First-principles data

At the PBEsol level, tetragonal Zn2HgCdTe4 (P-42m, No. 111) shows a CBM effective mass of 0.04 m₀.
At the PBEsol level, monoclinic GaLaSe2 (P2_1, No. 4) (external pressure of 1 GPa) shows a lattice constant a of 4.030 Å, a lattice parameter b of 6.800 Å, a unit-cell edge length c of 7.165 Å, a crystallographic density Dx of 6.458 g/cc, a nearest-neighbor distance averaged over all atoms of 2.707 Å and a shortest Ga–X distance (X in the first shell) of 2.493 Å.
At the r²SCAN level, trigonal InZnMoF6 (P312, No. 149) shows a harmonic mean of the directional hole effective masses of 3.146 m₀ and a largest atomic spin magnetic moment of 1.994 μ_B.
According to r²SCAN, trigonal Ga2Ag2LaSr (P-3m1, No. 164) (+2.4% [11-20] uniaxial strain, lateral dimensions fixed) (remark: doubtful: the k-mesh, or the interpolation on it, may be too coarse) has a longest Sr–X distance (X = first-shell neighbor) of 4.068 Å.
According to r²SCAN, tetragonal Au4TiSc3 (P4/mmm, No. 123) has a magnetic moment per atom of 0.17 μB/atom.
At the LDA level, tetragonal Ag2Cs3I (P4/mmm, No. 123) (remark: doubtful: it relaxed to a cell whose proportions differ from the given one's by over 8%) shows a calculated E_gap of 0.00 eV.
According to LDA, orthorhombic MgCrO4 (magnesium chromate) (Cmcm, No. 63) (remark: doubtful: it includes the strain energy of another functional's geometry) has a formation energy of -2.43 eV/atom. Measurements on MgCrO4 (phase not stated) find a formation enthalpy of -318.3 kcal/mol.
According to MACE-MPA-0 (machine-learned potential), Cs2CaCd2Te4 (C2/m) has a V/N of 40.1 A^3/atom.
At the r²SCAN level, tetragonal Pt2CoSc3 (P4/mmm, No. 123) (remark: doubtful) shows a V/N of 17.1 A^3/atom.
At the EV93 level, alpha-zinc diphosphide shows an orientationally averaged electronic relative permittivity εr,∞ of 8.880 and a static refractive index n(0) averaged over directions of 2.980. In the lab, it shows a refractive index of 3.115 (single crystal, at 632.8 nm, along c, 293 K).
At the AM05 level, tetragonal Zr2Sc8CdMg (I4/mmm, No. 139) (-0.8% isotropic strain within the (110) plane) shows an electronic DOS in a window of about ±0.4 eV centered on the Fermi energy of 1.444 states/eV per atom.
According to TM, Ca3TaO4 (P2/c) has an electronic DOS in a window of about ±0.4 eV centered on the Fermi energy of 0.155 states/eV per atom.
According to r²SCAN, tetragonal Ag4Se3 (I4_1/amd, No. 141) has a formation energy of 0.01 eV/atom.
At the PBEsol level, orthorhombic ordered Sn0.2Ge0.8 (Imma, No. 74) (+1.2% isotropic strain within the (100) plane) shows a V/N of 25.5 A^3/atom.
According to r²SCAN, hexagonal Fe2Ge (P6_3/mmc, No. 194) (remark: doubtful) has a lowest zone-center optical phonon frequency (negative if imaginary) of -344.6 cm-1.
At the PBEsol level, filled beta-cristobalite-type TaCsN2 shows a CBM effective mass of 0.37 m₀.
At the SOGGA level, orthorhombic Al6Pt3Nb2Ta (Cmmm, No. 65) shows an electronic DOS in a window of about ±0.4 eV centered on the Fermi energy of 0.444 states/eV per atom and a maximum zone-centre vibrational frequency of the computational cell of 347.6 cm-1.
According to PBEsol, tetragonal ZnPtRhNb (I-4m2, No. 119) has a formation energy of -0.58 eV/atom.
According to HSE06, orthorhombic PdNiTi4 (Cmmm, No. 65) has a formation energy of -0.37 eV/atom.
At the r²SCAN level, tetragonal Pt2CoCr (P4/mmm, No. 123) shows a lowest zone-center optical phonon frequency (negative if imaginary) of 108.6 cm-1.
At the BLYP+D3(BJ) level, monoclinic ordered Sr0.5Ca0.5O2 (P2/c, No. 13) shows a formation energy of -2.37 eV/atom.
According to r2SCAN+D3(BJ)-ATM, orthorhombic Ag2GeS2Se (Cmc2_1, No. 36) (remark: doubtful) has a harmonic mean of the directional hole effective masses of 0.831 m₀.
At the PET-OMAD-S (machine-learned potential) level, orthorhombic ordered AlAs0.75Sb0.25 (Pmm2, No. 25) (-0.5% isotropic strain within the (001) plane) shows a direction-averaged lattice contribution to the thermal conductivity at room temperature of 34.68 W/m·K and a mean phonon thermal conductivity κph at room temperature, excluding phonon-isotope scattering of 35.02 W/m·K.
At the LDA level, tetragonal BiCu2LiS4 (I-42m, No. 121) (remark: doubtful: it includes the strain energy of another functional's geometry) shows a formation energy of -0.47 eV/atom.